Calculated properties

compound  symmetry  system  method  remark  result  experiment
rhombohedral ordered Al₁.₅Ga₀.₅O₃  #146  -  DFT (PBEsol)  -  calculated VBM–CBM gap 4.79 eV  Al1.5Ga0.5O3 (alloy, R-3c): band gap 7.88 eV (film, XPS energy-loss onset)
TiCrC2  R-3m  +3% uniaxial strain along [11-20], other dimensions held  DFT (PBE)  doubtful  average nearest-neighbor distance ⟨dNN⟩ 2.076 Å; minimum first-shell distance around Cr 2.056 Å; distance from Cr to its farthest first-shell neighbor 2.093 Å  -
delta-niobium nitride  -  in the HfN lattice  DFT-LDA  -  density of states within about 0.2 eV of the Fermi energy 0.528 states/eV per atom  -
orthorhombic WCrGe₂Si₂  #38  +1% (100) biaxial strain  DFT-LDA  doubtful  density of states within about 0.2 eV of the Fermi energy 0.177 states/eV per atom  -
Si3Ge2Sn  Imm2  -1% biaxial strain in the (001) plane  HSE06@PBE  -  calculated direct band gap 0.826 eV  -
KLaSn2O6  P4/mmm  +3% biaxial strain in the (001) plane, other dimensions held  SevenNet-l3i5 (machine-learned potential)  -  E(ε) − E(0) 24.48 meV per atom; average of the two in-plane principal stresses (tension taken as positive) 8.781 GPa  -
tetragonal ordered Hf₀.₈Ti₀.₂N  #139  +1% (001) biaxial strain  DFT (PBEsol)  -  mean atomic volume 11.2 Å³/atom  -
tetragonal perovskite PTO  -  -  DFT (PBE)  -  relative energy vs. the Pm3̄m polymorph -43.53 meV per atom  -
rhombohedral Sc₂AlBiO₆  #146  +2% (0001) biaxial strain  DFT (PBE)  -  calculated VBM–CBM gap 2.56 eV  -
CsCl-type CaCd  -  -  PBE+D3  -  density of states within about 0.2 eV of the Fermi energy 0.648 states/eV per atom  -
orthorhombic TaNb₅P₆  #44  -  DFT (PBE)  -  unit cell dimension a 3.341 Å; b 10.04 Å; unit cell dimension c 11.42 Å; crystal density 7.209 g/cc; average nearest-neighbor distance ⟨dNN⟩ 2.539 Å; minimum first-shell distance around Ta 2.539 Å  -
ZrW3TiC5  R3m  -1.2% biaxial strain in the (0001) plane  DFT (PBEsol)  -  relative change in the (0001) interplanar spacing 1.237 %  -
Bi2Rh2O7  Fd-3m  -  DFT-LDA  -  density of states within about 0.4 eV of the Fermi energy 0.377 states/eV per atom  -
CsCl-type LiAu  Pm-3m  -  DFT (PBE)  -  mean atomic volume 15.2 Å³/atom  -
Cd4Al6O12S  I-43m  -2% uniaxial strain along [111]  DFT (PBE)  -  conduction-band effective mass 0.38 m_e  -
α-bismuth  -  ε = +3% along [11̄00], all other strain components zero  DFT (PBEsol)  doubtful  density of states within about 0.2 eV of the Fermi energy 0.085 states/eV per atom  -
Ga2AlNAs2  Imm2  -  PET-OMat-S (machine-learned potential)  without LO-TO splitting  ω_max(Γ) 446 1/cm  -
rhombohedral ordered Al₀.₂Sc₀.₄In₀.₄N  #160  -  revPBE  -  calculated direct band gap 2.096 eV  -
orthorhombic CoTiNiAl  #47  in the CoPtNiAl lattice  r2SCAN meta-GGA  -  density of states within about 0.2 eV of the Fermi energy 0.810 states/eV per atom; average Fermi velocity 3.215 10⁵ m/s; maximum site-projected spin moment 0.001 μB  -
tetragonal Cr₃NbN₄  #123  -  MACE-MPA-0 (machine-learned potential)  -  enthalpy of formation -0.53 eV per atom  -
rhombohedral Cs₆OBr₄  #167  under biaxial strain of +1.6% in the (0001) plane, other dimensions fixed  HSE06+D3(BJ)  -  calculated VBM–CBM gap 2.85 eV  -
orthorhombic ordered NbAs₀.₅P₀.₅  #44  +3% strain applied along the [010] axis  r2SCAN meta-GGA  -  density of states within about 0.2 eV of the Fermi energy 0.155 states/eV per atom  -
cubic LAO  -  +1.5% strain applied along the [110] axis  DFT (PBE)  -  mean atomic volume 11.2 Å³/atom  unstrained LaAlO3 (Pm-3m): volume 11.08 Å³/atom (diffraction)
orthorhombic Sn₂Zr₃CGe₄  #44  -  SCAN  doubtful: it includes the strain energy of another functional's geometry  enthalpy of formation 0.25 eV per atom  -
tetragonal Ti₅CN₄  #87  -  revTPSS  doubtful: it includes the strain energy of another functional's geometry  enthalpy of formation -1.66 eV per atom  -
orthorhombic MgHfFe₂Pt₂  #44  +1% (001) biaxial strain  DFT (PBE)  -  distance from Pt to its farthest first-shell neighbor 3.085 Å; relative change in the (001) interplanar spacing -0.994 %  -
tetragonal Ca₂H₂ClBr  #99  under biaxial strain of -3% in the (001) plane, other dimensions fixed  PBE+D3(BJ)  without LO-TO splitting  ω_max(Γ) 1085 1/cm  -
2H-silicon carbide  -  +1.6% (101̄0) biaxial strain  DFT (PBEsol)  -  conduction-band effective mass 0.36 m_e  unstrained SiC (phase not stated): electron mass 0.6 m_e (mean value)
tetragonal Th₂Ga  #140  -  r²SCAN+SOC  -  density of states within about 0.2 eV of the Fermi energy 0.882 states/eV per atom  -
rhombohedral Al₄C₂Sn  #160  -  rev-vdW-DF2  -  mean atomic volume 15.7 Å³/atom  -
hexagonal K₃Mo₂Cl₉ (potassium nonachlorodimolybdate(III))  #194  +2.4% (0001) biaxial strain  DFT (PBE)  -  unit cell dimension a 7.345 Å; unit cell dimension c 17.47 Å; crystal density 2.557 g/cc; average nearest-neighbor distance ⟨dNN⟩ 2.638 Å; minimum first-shell distance around K 3.308 Å; distance from K to its farthest first-shell neighbor 4.016 Å  -
C40 tantalum disilicide  #180  -  PET-OMat-S (machine-learned potential)  without LO-TO splitting  ω_max(Γ) 398 1/cm  -